## C2N2O6S2 (C2/c), at 3 GPa
HSE06+D3(BJ) results
lowest zone-center optical phonon frequency (negative if imaginary): 68.33 cm⁻¹

## ScPd2Ga (Cmcm)
PBEsol results
lowest zone-center optical phonon frequency (negative if imaginary): 80.06 cm⁻¹

## BSiSbN4 (R3)
PBEsol results
directionally averaged hole effective mass (harmonic mean): 1.510 m₀

## RbNaPb2Sb2 (P3m1)
HSE06 results
average volume per atom: 36.9 Å³ per atom

## Pb2Cd2SSe3 (Cm), under 1.5 GPa
WC results
remark: doubtful
effective mass of electrons: 0.20 m₀

## ZnHfO3 (R3c)
vdW-DF results
calculated E_gap: 3.55 eV

## MgLi2SiS2Se2 (C2)
PBEsol results
low-frequency dielectric constant: 7.2

## NiCu2Al4 (Cmmm)
HSE06 results
remark: doubtful: the k-mesh, or the interpolation on it, may be too coarse
Hill-averaged shear modulus GH: 84.55 GPa
E_VRH: 206.8 GPa

## Ti3V2N4 (C2/m), under 12 GPa
HSE06 results
density of states within about 0.2 eV of the Fermi energy: 0.155 states/eV per atom

## SiGe7 (P-4m2), uniaxial strain ∥ [001]: +3%
r²SCAN results
lattice parameter a: 3.959 Å
c: 11.60 Å
ρ_calc: 4.900 g/cm3
average distance from each atom to its closest neighbor: 2.448 Å
distance from germanium to the closest atom in its first coordination shell: 2.426 Å
longest Ge bond length in the first coordination shell: 2.466 Å

## Al4MnCu (P4/mmm), at the lattice parameters of Ti4MnCu
LDA results
density of states within about 0.2 eV of the Fermi energy: 0.651 states/eV per atom
spin polarization near the Fermi level: -34.03 %
largest on-site spin moment: 1.435 μ_B

## TiAg (R-3m)
PET-OMat-S (machine-learned potential) results
formation energy from the elements: 0.12 eV per atom
experiment: TiAg (P4/nmm): formation enthalpy = -3.199 kJ/mol (powder, direct synthesis calorimetry)